| formula | space group | system | method | remark | result | expt. |
|---|---|---|---|---|---|---|
| orthorhombic BaAg₂HfSe₄ | #23 | (100) surface, 10.0 Å thick film | GGA-PBEsol | - | specific surface energy 0.37 J/m² | - |
| cubic Nb₈Mn₃Fe₅ | #221 | - | r²SCAN | - | calculated band gap 0.00 eV | - |
| monoclinic CuIn | #12 | - | r2SCAN+SOC | - | density of states within about 0.4 eV of the Fermi energy 0.227 states/eV per atom | - |
| monoclinic In₆GaAs₇ | #8 | lead dopant on an indium site (site 6 of 6), 1 of 18 replaced | HSE | - | calculated occupied-unoccupied gap 0.000 eV | - |
| Sc₃Ru₂Pt | - | (101) slab, t_film ≈ 12 Å, surface ∥ parent {310}_cubic, outermost Ru → Rh | GGA-PBEsol | - | calculated band gap 0.00 eV | - |
| monoclinic Co₂Ag₂Cu₃ | #8 | palladium dopant on a silver site (next to 4 Ag, 5 Co and 3 Cu), 1 of 10 replaced | r²SCAN | - | substitution energy -0.72 eV | - |
| L21 YAu₂In | - | (110) surface, 9.7 Å thick film | r²SCAN | - | density of states within about 0.2 eV of the Fermi energy 0.543 states/eV per atom | - |
| TaCo6Al | P-6m2 | - | HSE | - | density of states within about 0.4 eV of the Fermi energy 0.258 states/eV per atom; spin polarization ratio near the Fermi energy -6.34 %; maximum local spin moment 1.665 μ_B | - |
| shcherbinaite (divanadium pentoxide) | - | - | DSH | - | calculated width of the largest electronic gap close to EF 4.626 eV; calculated occupied-unoccupied gap 4.626 eV | optical gap 2.35 eV (layered bulk V2O5, optical measurement from earlier literature) |
| Sn₃S₄Se₂ | - | isolated sheet | HSE06@PBE | - | calculated width of the largest electronic gap close to EF 1.781 eV; calculated occupied-unoccupied gap 1.781 eV | - |
| CePd₂Si₂ | - | (100) slab, thickness ≈ 8 Å, La substituted for the outermost Ce | GGA-PBEsol | - | spin polarization ratio near the Fermi energy 19.90 %; maximum local spin moment 0.284 μ_B | - |
| Ta3Nb13 | Amm2 | W substituting for Ta (next to 6 Nb and 2 Ta), 1 in 6 | MACE-MPA-0 (machine-learned potential) | - | substitution energy -0.16 eV | - |
| CrB-type nickel monoboride | - | oxygen dopant on a boron site, x_O = 12.5% | r²SCAN | - | density of states within about 0.4 eV of the Fermi energy 0.366 states/eV per atom | - |
| orthorhombic HfGe | #63 | (110) surface, 10.4 Å thick film | GGA-PBEsol | - | density of states within about 0.2 eV of the Fermi energy 0.659 states/eV per atom | - |
| monoclinic InGaS₂ | #15 | (001) surface, 11.9 Å thick film | HISS | doubtful: it includes the strain energy of another functional's geometry | specific surface energy 0.45 J/m² | - |
| tetragonal MnPd₄Cu₄ | #139 | (110) surface, 11.1 Å thick film | r²SCAN | doubtful: it includes the strain energy of another functional's geometry | specific surface energy 1.57 J/m² | - |
| trigonal Nb₂W₂S₇Te | #156 | - | r2SCAN+D3(BJ) | - | density of states within about 0.4 eV of the Fermi energy 0.428 states/eV per atom | - |
| orthorhombic CaIrInGa₂Al | #51 | strontium dopant on a calcium site, 1 of 4 replaced | GGA-PBEsol | - | substitution energy 0.15 eV | - |
| dilead trioxide | - | (001) slab, around 9 Å in thickness | GGA-PBEsol | - | a-axis lattice constant 6.040 Å; cell parameter along the b axis 8.460 Å; nearest-neighbor distance averaged over all atoms 2.160 Å; separation of the outermost nuclei along the surface normal 7.506 Å | - |
| Zr₂ZnAl | - | (010) slab, ≈8-Å-thick layer, indices in the ordered crystal's lattice basis | HSE | - | density of states within about 0.2 eV of the Fermi energy 0.804 states/eV per atom | - |
| Mg4Co | C2/c | - | LDA+SOC | - | density of states within about 0.2 eV of the Fermi energy 0.592 states/eV per atom; maximum local spin moment 0.845 μ_B; largest magnitude of the atomic orbital moment μL 0.073 μ_B | - |
| rhombohedral Ta₂Cr₂O₁₁ | #166 | - | r2SCAN+rVV10 | doubtful | reciprocal of the direction-averaged inverse hole effective mass 2.025 m_0 | - |
| tetragonal Cu₈In | #139 | (100) surface, 3.9 Å thick film | BEEF-vdW | doubtful: it includes the strain energy of another functional's geometry | specific surface energy 1.40 J/m² | - |
| tetragonal Mg₂AuGaSe₄ | #121 | - | DFT-LDA | - | CBM effective mass 0.08 m_0 | - |